1. monoclinic lanthanum tantalate (P2/c): PET-OMAD-S (machine-learned potential) volume 14.1 Å³ per atom [expt.: LaTaO4 (Cmc21): volume = 13.72 Å³/atom (diffraction)]
2. trigonal Sn3PtS6Se2 (P3m1): r2SCAN+rVV10 volume 22.9 Å³ per atom
3. half-Heusler TiPtGe (F-43m), (001) in-plane biaxial strain of +1.6%: DFT-PBEsol volume 17.5 Å³ per atom
4. trigonal In5AlSb3As3 (P3m1): PET-OMat-S (machine-learned potential) volume 31.9 Å³ per atom
5. orthorhombic SrCo2Ge2 (Fmmm): DFT-PBEsol volume 16.9 Å³ per atom
6. monoclinic hafnia, at p = 4 GPa: PET-MAD-S 1.6 (machine-learned potential) volume 11.3 Å³ per atom [expt.: HfO2 (P21/c) at ambient pressure: volume = 11.53 Å³/atom (diffraction)]
7. cubic NaSrBi (F-43m): DFT-PBEsol volume 37.9 Å³ per atom
8. tetragonal AlNiP (I4/mmm): r2SCAN+rVV10 volume 13.0 Å³ per atom
9. monoclinic Al4Si3GeP4 (Cm): DFT-PBEsol volume 20.7 Å³ per atom
10. tetragonal W2IrCo (I4/mmm): HSE12s volume 13.8 Å³ per atom
11. CaZn2AlGa (F222): DFT-PBEsol volume 18.5 Å³ per atom
12. cubic LiNbCoAl (F-43m): PET-OMat-S+D3(BJ) (machine-learned potential) volume 12.7 Å³ per atom
13. Cr3Mo2WB6 (C2): MS0 volume 9.3 Å³ per atom
14. tetragonal Zr3AuZn2 (P4/mmm): DFT-r2SCAN volume 18.9 Å³ per atom
15. tetragonal Cd4SSe3 (P-4m2): Stillinger-Weber (force field) volume 26.9 Å³ per atom
16. orthorhombic Zr2NbCo2 (Immm): DFT-r2SCAN volume 16.8 Å³ per atom
17. monoclinic TaNbAs4 (Cm), -3% strain applied along the [001] axis: DFT-PBEsol volume 17.4 Å³ per atom
18. CsCl-type CaPd (Pm-3m): DFT-r2SCAN volume 21.6 Å³ per atom
19. orthorhombic La4Au2Zn3Ag3 (Fmm2): DFT-HSE06 volume 24.1 Å³ per atom
20. monoclinic Al3GaSnSb2Te (Cm): PET-OMAD-S (machine-learned potential) volume 29.4 Å³ per atom
21. monoclinic BaSrMg4As4 (C2/m): WC volume 25.9 Å³ per atom
22. trigonal In5AlSb6 (P3m1): DFT-r2SCAN volume 34.2 Å³ per atom
23. monoclinic Co2CuAl5 (Pm): MACE-MPA-0 (machine-learned potential) volume 13.2 Å³ per atom
24. tetragonal LaAgSi (I41md), (001) in-plane biaxial strain of +2.4%: DFT-HSE06 volume 24.5 Å³ per atom
25. rhombohedral CsKBr2 (R-3m), at p = 1 GPa: DFT-r2SCAN volume 39.5 Å³ per atom
26. Nb6VZn (I4/mmm): PET-OMat-S (machine-learned potential) volume 17.4 Å³ per atom
27. orthorhombic ScTiAu2 (Pmma): SevenNet-l3i5 (machine-learned potential) volume 18.6 Å³ per atom
28. cubic SrAu5 (F-43m): DFT-PBEsol volume 19.8 Å³ per atom [expt.: SrAu5 (P6/mmm): volume = 21.10 Å³/atom (diffraction)]
29. tetragonal W4VRu (P4/mmm): optPBE-vdW volume 15.5 Å³ per atom
30. orthorhombic Fr4BiAsP4 (Fmm2): PET-MAD-S 1.6 (machine-learned potential) volume 41.0 Å³ per atom
31. SrCaSn4Se6 (C2/m): DFT-PBEsol volume 27.0 Å³ per atom
32. tetragonal Ni6Zn2N (P4/mmm): SevenNet-0 (machine-learned potential) volume 11.0 Å³ per atom